Simulation summary

Mg2SnGeO4 (space group Cm); r2SCAN; me* 0.49 m₀
GaTeCl, two-dimensional structure; PBEsol; conduction band minimum below the vacuum level 4.22 eV
ordered MoSi0.5Ge1.5 (space group Pm, #6), pressure: 15 GPa; PBE; volume per atom 14.5 Å³ per atom
K4ZnP2 (space group R-3m), -0.5% biaxial strain in the (0001) plane; HSE06@PBE; calculated bandgap energy 1.71 eV
ordered Ta0.5Nb0.5O2 (space group Cmmm, #65); PW91 (remark: doubtful: it includes the strain energy of another functional's geometry); formation energy from the elements -2.65 eV atom⁻¹
Ti3C2Al MAX phase; PBEsol; volume per atom 12.4 Å³ per atom
Co (space group Fm-3m), +1% uniaxial strain along [111]; PBE; magnetic moment 1.67 μB per atom [lab value: unstrained Co (close-packed cubic, Fm-3m): saturation moment per atom = 1.7 μB]
Zn2EuNa (space group P4/mmm, #123), pressure: 2 GPa; WC; electronic density of states near the Fermi level (within about 0.4 eV) 1.034 states/eV per atom; largest on-site spin moment 6.737 Bohr magnetons
In6P5As (space group P3m1, #156); vdW-DF-C09; formation energy from the elements -0.16 eV atom⁻¹
BiSbO4 (space group P-1), at 5 GPa; WC (remark: doubtful: it includes the strain energy of another functional's geometry); enthalpy difference with respect to the P-4m2 structure -265.7 meV atom⁻¹
rocksalt strontium sulphide; rSCAN; volume per atom 27.5 Å³ per atom [lab value: volume = 27.14 Å³/atom (diffraction)]
WTaS3Se (space group P3m1); PBE; electronic density of states near the Fermi level (within about 0.2 eV) 0.427 states/eV per atom
Ruddlesden-Popper distrontium titanate (space group I4/mmm, #139), pressure: 6 GPa; GLLB-SC (remark: doubtful); harmonic average of the effective mass of holes over crystal directions 2.234 m₀
PtK2H4 (space group I4/mmm, #139); HSE06; calculated bandgap energy 3.80 eV
MoSSe (space group P-6m2, #187); vdW-DF-C09; volume per atom 18.8 Å³ per atom
Pt4GeSi3 (space group R3), on the lattice of Ni4GeSi3; PBE; electronic density of states near the Fermi level (within about 0.2 eV) 0.250 states/eV per atom